DFT results

Within r2SCAN+rVV10, BaAg₂SiS₄ (I222, orthorhombic) is found to have a calculated least direct gap of 1.66 eV. Experiment gives BaAg2SiS4 (I-42m) a smallest direct gap of 2.7 eV (powder, diffuse reflectance). Rb₂Bi₆O₃S₆Cl₂ (P1̄, triclinic) was studied in HSE06, where its calculated least direct gap equals 1.37 eV. LuAlO3 (P63/mmc) was studied in HSE06, where its calculated least direct gap equals 5.68 eV and its calculated band gap with spin-orbit coupling equals 5.29 eV. GaAsSe (P3m1) was studied in HSE06, where its calculated least direct gap equals 1.39 eV and its calculated band gap with spin-orbit coupling equals 1.36 eV. Within HSE06, PbGe₂O₆ (P3̄1m, trigonal) is found to have a calculated least direct gap of 1.85 eV and a calculated band gap with spin-orbit coupling of 1.79 eV. Zn₅SbO₇F (Pmn2₁, orthorhombic) was studied in HSE06, where its calculated least direct gap equals 3.18 eV, its density equals 6.05 g/cm³ and its energy above competing phases equals -1 meV/atom. Within HSE06, Nd4O5Te (P-3m1) (remark: 4f levels left out) is found to have a calculated least direct gap of 1.90 eV and a calculated band gap with spin-orbit coupling of 1.34 eV. RhTaO₄ (P2/c, monoclinic) was studied in HSEsol, where its calculated least direct gap equals 2.94 eV, its calculated band gap with spin-orbit coupling equals 2.92 eV, its density equals 8.94 g/cm³ and its energy above competing phases equals 29 meV/atom. LaInN2 (Pna21) was studied in HSEsol, where its calculated least direct gap equals 2.49 eV, its calculated band gap with spin-orbit coupling equals 2.28 eV, its density equals 6.54 g/cm³ and its energy above competing phases equals 36 meV/atom. Rb₂CeO₃ (C2/m, monoclinic) was studied in HSE06, where its calculated least direct gap equals 4.03 eV and its calculated band gap with spin-orbit coupling equals 3.89 eV. BaGeN₂ (Cmce, orthorhombic) was studied in HSE06, where its calculated least direct gap equals 3.47 eV and its calculated band gap with spin-orbit coupling equals 3.47 eV. Within r2SCAN+U, LiFeVO4 (Imma) is found to have a calculated least direct gap of 1.78 eV. Bi₂GaZrVO₉ (Cm, monoclinic) was studied in HSE06, where its calculated least direct gap equals 2.80 eV and its calculated band gap with spin-orbit coupling equals 2.71 eV. Within HSE06, BaSi₂ (P4₃32, cubic) is found to have a calculated least direct gap of 0.37 eV. In the lab, BaSi2 (Pnma) shows a smallest direct gap of 1.39 eV (film, 500 nm, 295 K, direct absorption edge from photocurrent spectrum). Within HSE06, Zn₂ReAs₃O₁₃ (P3̄, trigonal) is found to have a calculated least direct gap of 4.12 eV and a calculated band gap with spin-orbit coupling of 3.97 eV. LiBi₃O₃SIF (P2₁/m, monoclinic) was studied in HSE06, where its calculated least direct gap equals 2.16 eV.